With HSE06, we obtain for FNa3Te [Pm-3m] (+1.2% [111] uniaxial strain) a calculated band gap of 3.15 eV.
With PBEsol, we obtain for ordered Mg0.4Cd0.2Zn0.4Se [R3m] (+1% (0001) biaxial strain) a lowest optical phonon at the zone centre (negative if imaginary) of 30.87 cm⁻¹.
Calculations on ordered Sn0.5Ge0.5 [P3m1] (-0.75% (11-20) biaxial strain) with MACE-MPA-0+D3(BJ) (machine-learned potential) (remark: without LO-TO splitting) yield a highest zone-center phonon of 229 cm⁻¹.
Calculations on Cs2I4Se [I4/mmm] (-3% (001) biaxial strain) with r²SCAN yield an energy relative to the unstrained cell of 4.292 meV/atom and a mean in-plane stress, positive in tension of -0.477 GPa.
Calculations on zinc-blende cadmium telluride with B1WC yield a volume of 34.0 Å³ per atom. When it is measured, the volume is 34.01 Å³/atom (diffraction).
With r²SCAN+D3(BJ), we obtain for BrHTeTi [R3m] (constrained to the ZrTeHBr lattice) a lowest optical phonon at the zone centre (negative if imaginary) of 95.20 cm⁻¹.
Calculations on Ba2HfS2Te2 [I4/mmm] with AM05 (remark: doubtful: it includes the strain energy of another functional's geometry) yield a formation energy of -1.82 eV per atom.
Calculations on Ca4SeTe3 [Cmmm] with DD-PBE0 yield a calculated smallest direct gap of 2.540 eV.
With PBEsol0+SOC, we obtain for PbZnSeTe [P3m1] (on the lattice of CdZnSeTe) a calculated smallest direct gap of 1.461 eV.
With HSE12, we obtain for InGa4N4Sb [Cm] a calculated band gap of 0.00 eV.
With PBEsol, we obtain for Al2MgSe4 [I-42m] (remark: doubtful) a hole mass (harmonic mean over directions) of 0.873 m_e.
Calculations on Cl6MgSn [R-3] with PBEsol yield a volume of 23.4 Å³ per atom.
Calculations on YPt3P [P4mm] with HSEsol yield an elastic constant C33 of 357.2 GPa, an elastic constant C44 of 76.84 GPa, a Poisson's ratio (Hill average) of 0.312, a longitudinal speed of sound in a polycrystal of 4.740 km/s, a transverse speed of sound in a polycrystal of 2.479 km/s and an elastic Debye temperature of 322.1 K.
Calculations on As2BiMg4O12Sb [Amm2] with LDA yield a hole mass (harmonic mean over directions) of 3.087 m_e.
Calculations on BiSeCl (bismuth selenochloride) [P6_3mc] (constrained to the BiSeBr lattice) with DD-RSH-CAM yield a calculated band gap of 2.42 eV.
With PBEsol, we obtain for ordered In2.5Ga0.5S4 [I-4] a lowest optical phonon at the zone centre (negative if imaginary) of 17.56 cm⁻¹.
Calculations on GeSSc [P4/nmm] with r²SCAN yield a resistivity times mean free path, ρλ (along c) of 113.1 10⁻¹⁶ Ω m².
Calculations on CrInO2 [R-3m] with optB88-vdW (remark: doubtful: it includes the strain energy of another functional's geometry) yield a formation energy of -1.72 eV per atom.
With HSE06, we obtain for MnGa [Cmcm] a magnetic moment of 1.93 μB per atom.
Calculations on Gd3Na2RbS6 [C2/m] with r²SCAN yield a hole mass (harmonic mean over directions) of 0.541 m_e, a shear modulus (Hill average) of 27.73 GPa, a Young's modulus (Hill average) of 69.11 GPa, a largest spin moment on one atom of 6.997 μB, a Poisson's ratio (Hill average) of 0.246 and a longitudinal speed of sound in a polycrystal of 4.348 km/s.
With PBEsol, we obtain for beta-barium hexafluorozirconate a volume of 14.8 Å³ per atom. In the lab, BaZrF6 (Cmme) shows a volume of 15.02 Å³/atom (293 K, diffraction).
With vdW-DF2, we obtain for Cu2SrZr [P4/mmm] a volume of 22.8 Å³ per atom.
With r²SCAN, we obtain for CoNi2Zn3 [P4/mmm] a lowest optical phonon at the zone centre (negative if imaginary) of 135.0 cm⁻¹.
With HSE06, we obtain for CdGa2Nb [P4/mmm] (constrained to the HfCdGa2 lattice) (remark: without LO-TO splitting) a highest zone-center phonon of 184 cm⁻¹.